How well do first-principles methods describe Sb2S6O21 (P-1)?

### Volume
| source | value | notes |
|---|---|---|
| HSE06+D3 | 13.36 Å³/atom | calculated |
| r2SCAN+rVV10 | 13.19 Å³/atom | calculated |
| expt. | 13.51 Å³/atom | diffraction |